Computed values

In experiments on FeAs2 (Pnnm) at ambient pressure, the volume is 15.23 Å³/atom (diffraction).
Q: What does LDA give for loellingite FeAs<sub>2</sub> (at 4 GPa)?
A: The atomic volume is 14.1 A^3/atom.

Measurements on TaN (P6/mmm) find a volume of 11.28 Å³/atom (diffraction).
Task: estimate the r2SCAN result for cubic TaN [Pm-3m].
Answer: atomic volume 12.6 A^3/atom

Q: What does HSE06 give for tetragonal AgAu<sub>2</sub>Nb [P4/mmm]?
A: The atomic volume is 17.4 A^3/atom.

Q: What does SevenNet-l3i5 (machine-learned potential) give for rhombohedral Zn<sub>2</sub>IrSr [R3m] (-1.5% biaxial strain in the (0001) plane)?
A: The atomic volume is 22.2 A^3/atom.

Task: estimate the PBEsol result for tetragonal K<sub>4</sub>OI<sub>2</sub> [I4/mmm].
Answer: atomic volume 34.0 A^3/atom

Task: estimate the PBEsol result for Ba3Sr3P3I2Cl [Cm].
Answer: atomic volume 34.6 A^3/atom

Q: What does r2SCAN give for Cd3Al3SbAs2Se3 [Cm]?
A: The atomic volume is 26.5 A^3/atom.

Task: estimate the LDA result for orthorhombic ordered Ge<sub>0.25</sub>Si<sub>0.75</sub> [Pmm2].
Answer: atomic volume 20.1 A^3/atom

Measurements on MoN (P63mc) find a volume of 10.01 Å³/atom (diffraction).
Q: What does HSE06 give for hexagonal MoN [P6<sub>3</sub>/mmc]?
A: The atomic volume is 9.8 A^3/atom.

Q: What does r2SCAN give for CsYTe2 [P63/mmc]?
A: The atomic volume is 39.8 A^3/atom.

Q: What does PET-OMAD-S (machine-learned potential) give for MgCd2S3 [I-4m2] (+0.5% uniaxial strain along [001])?
A: The atomic volume is 24.0 A^3/atom.

Q: What does MS1 give for LaNiSi [I41md]?
A: The atomic volume is 20.2 A^3/atom.

Task: estimate the PBEsol result for In5AlN6 [R3].
Answer: atomic volume 14.5 A^3/atom

Task: estimate the SOGGA result for orthorhombic TiSi [Cmcm].
Answer: atomic volume 14.4 A^3/atom

Q: What does PET-MAD-S 1.6 (machine-learned potential) give for chalcopyrite MgSiN2 [I-42d]?
A: The atomic volume is 10.6 A^3/atom.

Q: What does HSE06 give for tetragonal Zr<sub>4</sub>Sc [I4/m]?
A: The atomic volume is 23.5 A^3/atom.